First-principles data

## Al$_4$HfGeSi$_2$O$_{14}$ in Cm, monoclinic
r²SCAN results
mean bond length between the Al site and its 6 nearest neighbours: 2.048 angstrom

## cubic Ag$_2$O in Pn$\bar{3}$m, cubic, +1.6% strain along [110], no Poisson relaxation
PBE results
frequency of the lowest Γ-point optical mode (negative values denote imaginary frequencies): 44.43 1/cm

## GdSb in I4/mmm, tetragonal
SevenNet-l3i5 (machine-learned potential) results
V/N: 30.8 Å³/atom
experiment: GdSb (Fm-3m): volume 30.04 Å³/atom (diffraction)

## Y$_2$ScInN$_4$ in P2/m, monoclinic
PET-OMAD-S+D3(BJ) (machine-learned potential) results
formation energy: -1.52 eV atom⁻¹

## hexagonal BN, -1.6% strain applied along the [1$\bar{1}$00] axis
SCAN results
remark: doubtful
harmonic average of the effective mass of holes over crystal directions: 1.186 m₀

## In$_4$PSb$_2$As in Pm, monoclinic
PBEsol results
length of lattice vector a: 6.225 angstrom
cell parameter along the b axis: 4.418 angstrom
length of lattice vector c: 8.872 angstrom
ρ$_{calc}$: 5.503 g/cc
average nearest-neighbor distance ⟨d$_{NN}$⟩: 2.640 angstrom
lattice angle β of the conventional cell: 90.03 deg

## ZrTaSi2 in Pm
MACE-MPA-0 (machine-learned potential) results
formation energy: -0.69 eV atom⁻¹

## beta-Si$_3$N$_4$, initial space group P63/m
revPBE results
remark: doubtful: it includes the strain energy of another functional's geometry
energy difference ΔE with respect to the P31c phase: 1.24 meV atom⁻¹

## WMoS$_2$Se$_2$ in P$\bar{6}$m2, hexagonal
PBE+D3(BJ) results
C$_{13}$: 12.05 GPa
C$_{33}$: 68.01 GPa
C$_{44}$: 22.70 GPa

## RuNiAg in Fmm2, orthorhombic, in the unit cell of RuNiCu
PBE results
theoretical E$_{gap}$: 0.00 eV

## ordered WS$_{0.5}$Se$_{1.5}$ in P$\bar{3}$m1, trigonal
HSE06 results
theoretical E$_{gap}$: 1.11 eV

## In$_3$Li$_5$O$_4$ in C2/m, monoclinic
PBE results
formation energy: -1.18 eV atom⁻¹